Benchmark for Mn3InC (Pm-3m)

Lattice constant a
- calculated, DFT (PBEsol): 3.86 Å
- calculated, r2SCAN meta-GGA: 4.072 Å
- measured: 3.997 Å (room-temperature powder XRD)